cesium cadmium palladium telluride (Cs4CdPdTe4) [Ibam]
functional: HSE06
calculated min. direct gap: 1.61 eV
bandgap calculated with spin–orbit coupling (SOC): 1.45 eV

Be2B2O5 [P21], temperature: 300
functional: Boltzmann equation in PET-MAD, on a structure that the potential relaxed and DFT didn't
average lattice thermal conductivity at room temperature from the Boltzmann transport equation with a machine-learned potential: 81.18 W m-1 K-1
lattice thermal conductivity along the most conductive direction at room temperature from the Boltzmann transport equation with a machine-learned potential: 106.55 W m-1 K-1
lattice thermal conductivity along the least conductive direction at room temperature (BTE, machine-learned potential): 66.49 W m-1 K-1
κ_ph anisotropy ratio (max/min, 300 K, MLFF + BTE): 1.60
average isotopically pure lattice thermal conductivity at room temperature (BTE, machine-learning potential): 82.39 W m-1 K-1
mode-averaged relative phonon linewidth ⟨Γ/ω⟩ (MLFF + BTE, 300 K): 0.29 %

SrZn2Al2Ge2 [R-3m]
functional: r2SCAN
crystallographic density D_x: 4.73 g/cc
cohesive energy: 3.00 eV atom⁻¹
total DOS at the Fermi energy: 0.216 per eV per atom

thorium titanium oxide (ThTiO4) [I41/amd]
functional: r²SCAN+U
formation enthalpy: -3.75 eV atom⁻¹

Co3O4 [Fd-3m]
functional: r²SCAN+U
total magnetic moment per atom: 0.00 μB/atom

Ca3Sc4O8 [C2/m]
functional: r2SCAN
bulk modulus K: 152 GPa

sodium barium oxide (Na2BaO) [I4/mmm], spin-orbit: if heavy
functional: r2SCAN
ρ_ph(300 K) along the most conductive axis: 5.73 μΩ-cm
ratio of the resistivity along the least conductive direction to that along the most conductive: 176.57
phonon contribution to the resistivity at 77 K from Ziman's formula with the r2SCAN functional and any spin-orbit coupling (SOC) correction: 1.53 μΩ-cm
r2SCAN phonon-limited temperature coefficient of resistivity α at room temperature with any correction for spin-orbit coupling: 0.354 % per K
electron Drude lifetime τ_D at room temperature from r2SCAN, with spin–orbit correction if any: 46.9 fs
unscreened plasma frequency (r2SCAN, spin-orbit corrected where applicable): 3.49 eV

intermetallic VW3 [Pm-3n], (310) surface plane
functional: r2SCAN
electron work function: 4.38 eV

Ba8Hf3Zr5O24 [R-3m]
functional: r2SCAN
volume: 14.8 A^3/atom

PdAu2Si2Se6 [Pbam]
functional: r²SCAN+rVV10
bulk modulus K: 24 GPa

intermetallic LiPt2Al4 [R-3m], wavelength: 800, thickness: 10
functional: PBEsol
reflectance contrast between polarisations at 800 nm: 2 points

magnesium titanium boride (MgTiB4) [P6/mmm]
functional: r2SCAN
shear modulus of elasticity: 173 GPa
Young's modulus (Y): 401 GPa

Mg2AlTaN4 [Pmn21]
functional: r2SCAN
formation enthalpy: -1.35 eV atom⁻¹

MgAl2S4 [I-4]
functional: r2SCAN
volume: 22.1 A^3/atom
measured: MgAl2S4 (Pnma): volume 19.10 Å³/atom (diffraction)

intermetallic Pd2Cu3 [P4/m]
functional: r2SCAN
formation enthalpy: -0.12 eV atom⁻¹

CsNaGa2Sb7As [Pmn21], temperature: 300
functional: Boltzmann equation in PET-MAD, on a structure that the potential relaxed and DFT didn't
κ_C/(κ_P + κ_C) at room temperature (phonon BTE, ML potential): 11.38 %
fraction of the scattering of heat-carrying phonons arising from four-phonon (4ph) processes at room temperature in a Boltzmann transport calculation with a machine learning interatomic potential (MLIP): 13.5 %
phonon mean free path at 50% cumulative lattice thermal conductivity at room temperature (BTE, machine-learning potential): 7.8 nm
BTE-calculated a-axis lattice thermal conductivity κ_L at room temperature using a machine learning potential (MLP): 1.54 W m-1 K-1
κ_ph,b (300 K, MLIP + BTE): 0.33 W m-1 K-1
lattice thermal conductivity along the c axis at room temperature (BTE, MLIP): 0.33 W m-1 K-1

BaSrLa2Sc2HfRu2As2O8 [I4mm]
functional: r2SCAN
volume: 15.5 A^3/atom

CdAlGe3Si3AsS [R3m]
functional: HSE06
calculated min. direct gap: 1.23 eV

intermetallic LaAg8In4 [I4/mcm]
functional: r2SCAN
total magnetic moment per atom: 0.00 μB/atom

intermetallic Ti4Pt3 [I4/mmm]
functional: PBEsol
volume: 15.5 A^3/atom

SrCuO2 [Cmcm]
functional: r²SCAN+U, with HSE06's ε∞
total (electronic + ionic) dielectric constant: 10.7

AlB2-type UB2
functional: r²SCAN, quasi-harmonic to first order
r²SCAN orientation-averaged coefficient of linear thermal expansion at room temperature: 5.2 ppm/K
linear thermal expansivity α averaged from 300 K to 1000 K using the r2SCAN meta-GGA: 6.7 ppm/K
average Grüneisen parameter at room temperature (r2SCAN): 1.13
thermal pressure coefficient αK_T at room temperature calculated with r²SCAN: 2.94 MPa/K

strontium bismuth oxide (SrBi2O4) [C2/m]
functional: HSE06
formation enthalpy: -1.69 eV atom⁻¹

lithium copper manganese telluride (LiCuMn7Te12) [P-3m1]
functional: r2SCAN
bulk modulus K: 45 GPa

TlAlGe2O6 [I41/a], (101) surface plane
functional: r2SCAN
remark: perhaps lowered by a distortion
surface formation energy: 1.03 J/m^2

calcium lead telluride (CaPb3Te4) [Pm-3m], temperature: 600, bands: hse06, carriers: holes, doping: 19
functional: strained cells' stresses (r²SCAN+rVV10)
longitudinal elastic stiffness given to AMSET: 78 GPa

TaON [Pca21], (111) surface plane
functional: r2SCAN
surface formation energy: 1.51 J/m^2

Tb2O(SeO3)2 [P42/ncm], temperature: 300
functional: Boltzmann equation in r²SCAN
r2SCAN average phonon linewidth-to-frequency ratio at room temperature: 1.8 %
proportion of the phonon thermal conductivity due to interband tunnelling at room temperature in r2SCAN: 13 %

rock-salt LaO
functional: r2SCAN
formation enthalpy: -3.03 eV atom⁻¹

Nb5TcNi2B6 [Amm2], (311) surface, no spin
functional: r2SCAN
surface formation energy: 3.05 J/m^2

thallium vanadium oxide (Tl5VO5) [P1]
functional: r²SCAN+rVV10
formation enthalpy: -1.40 eV atom⁻¹

MgGa(CN2)N [P3m1]
functional: r²SCANh
volume: 11.9 A^3/atom